Computed values

tetragonal CoPd₂ (space group I4/mmm, No. 139) / DFT-r2SCAN / volume 14 Å³/atom
monoclinic In₂SSe₂ (space group C2/m, No. 12), free-standing 2D crystal, 2 layers / HISS / calculated band gap 2.6 eV
monoclinic TiNb₂Si₃Ge₃ (space group C2, No. 5) / DFT-r2SCAN / volume 15 Å³/atom
FrLiPo (space group P4/nmm), (100) surface, 12.9 Å film / DFT-HSE06 / electron affinity 2.2 eV
tetragonal Y₅Pd₄Ga (space group P4/mmm, No. 123) / DFT-PBEsol / elastic constant C33 122.9 GPa / elastic constant C44 35.11 GPa / Poisson's ratio (Hill average) 0.334 / longitudinal speed of sound in a polycrystal 4.328 km/s / transverse speed of sound in a polycrystal 2.161 km/s / elastic Debye temperature 261.6 K
orthorhombic Hf₃NiGe₂(001) (space group Pnma, No. 62), 10.2 Å film / PBEsol+DMFT / largest lasting moment of a d shell in the paramagnet 0.058 μB / largest instantaneous moment of a d shell 1.031 μB / mass enhancement of the quasiparticles 1.048
monoclinic VSn₃SSe₇ (space group Pm, No. 6) / HISS / net moment 0.1 μB/atom
orthorhombic BeHg₂Te₃(100) (space group Cmc2₁, No. 36), 19.6 Å film / r2SCAN+rVV10 / ionization energy 5.2 eV
rhombohedral CdS (cadmium sulfide) (space group R3m, No. 160), (11-20) surface plane, 4.1 Å film / DFT-PBEsol / surface energy 0.4 J/m2
rhombohedral ordered Cd₀.₃₇₅Zn₀.₆₂₅Se₀.₅Te₀.₅ (space group R3m, No. 160) / DFT-HSE06 (remark: doubtful: it includes the strain energy of another functional's geometry) / energy of formation -0.7 eV/atom
tetragonal TiPtAuCu (space group I-4m2, No. 119) / DFT-r2SCAN / lattice constant a 3.928 Å / lattice constant c 7.667 Å / density 14.14 g/cm³ / mean distance to the nearest neighbour 2.744 Å / shortest distance between two atoms 2.744 Å
Ti2NbRu6Al3 (space group P-3m1) / DFT-r2SCAN / energy of formation -0.8 eV/atom
cubic ordered In₀.₁₂₅Ga₀.₇₅Al₀.₁₂₅N (space group F-43m, No. 216), V_N⁰ center (next to 3 Ga and 1 In), 32-atom cell / DFT-PBEsol (remark: doubtful: the moment doesn't fit the electron count, so bands are partly filled on this k-mesh) / net spin moment of the cell 0.558 μB / largest spin moment on one atom 0.065 μB
triclinic Sr₃Pd₃Si (space group P-1, No. 2), V_Pd⁰ center (next to 3 Si), 28-atom cell, from the pure elements / DFT-PBEsol / defect formation energy 2.1 eV
CuGaTe2 (space group P3m1), (11-20) surface, 4.2 Å film / DFT-r2SCAN / electron affinity 3.4 eV
orthorhombic SrAl₂S₄ (strontium thioaluminate) (space group Cccm, No. 66) / DFT-PBEsol / bulk modulus 40 GPa
rhombohedral BaPd₂Al (space group R-3m, No. 166) / HISS / density of states within about 0.4 eV of the Fermi level 0.394 states/eV per atom
rhombohedral Ca₂Rh₃P (space group R-3m, No. 166), Pd_Rh center, 1 in 12 / DFT-r2SCAN / lattice constant a 5.493 Å / lattice constant c 11.57 Å / mean distance from the doped site to its 12 nearest neighbours 2.870 Å / change in volume per atom 0.569 %
orthorhombic Co₆GaAl₅(010) (space group Cmmm, No. 65), 18.0 Å film / OFR2 / density of states within about 0.2 eV of the Fermi level 0.470 states/eV per atom
cubic perovskite strontium metasilicate, Rh_Sr center, 1 in 8 / DFT-r2SCAN (remark: doubtful) / calculated widest gap near the Fermi level 1.763 eV
orthorhombic ordered Cs₀.₅Rb₀.₅SrCl₃ (space group Cmmm, No. 65) / TPSS (remark: doubtful) / hole mass (harmonic mean over directions) 2.288 m_e
tetragonal ordered Cs₀.₅Rb₀.₅CuF₃ (space group I422, No. 97) / HSE03 / bulk modulus 30 GPa
cubic rubidium lead bromide (space group Pm-3m, No. 221) / DFT-HSE06 / hole mass (harmonic mean over directions) 0.169 m_e
monoclinic Li₂PtO₃ (lithium platinate) (space group C2/m, No. 12) / HISS / calculated smallest direct gap 4.803 eV; vs measured: band gap = 2.3 eV (UV-visible reflectance)
orthorhombic V₂TiMoS₈ (space group Pmm2, No. 25), Vac_S⁰ center (next to 2 Ti and 1 V), 24-atom cell, from the pure elements / r2SCAN+D3(BJ) / defect formation energy 1.7 eV
cubic Ti₆Pt₇Al₁₆ (space group Fm-3m, No. 225) / mBEEF / density of states within about 0.4 eV of the Fermi level 0.297 states/eV per atom
delafossite CuGaO2 (space group R-3m) / M06 / calculated widest gap near the Fermi level 3.363 eV / calculated gap between filled and empty levels 3.363 eV; vs measured: band gap = 2.55 eV (powder, optical absorption)
tetragonal FeCo₈(100) (space group I4/mmm, No. 139), 14.8 Å film / MEAM (force field) / surface energy 2.2 J/m2
Hf5In3 (space group Cmmm), neutral Hf vacancy (site 1 of 3), 32-atom cell / DFT-HSE06 / density of states within about 0.4 eV of the Fermi level 0.597 states/eV per atom
Au3Cu, (0001) film, about 12 Å thick ({0001} on the underlying hexagonal axes), with Pd for the outermost Au / vdW-DF-cx / work function 5.2 eV
HfV8W3 (space group P3m1), neutral Hf-on-V antisite (site 1 of 4), 36-atom cell, from the pure elements / DFT-PBEsol / defect formation energy 1.3 eV
Sr3Ga8 (space group P-1), neutral Sr vacancy (14-fold site), 44-atom cell, Ga-rich / DFT-HSE06 (remark: doubtful: it includes the strain energy of another functional's geometry) / defect formation energy 1.3 eV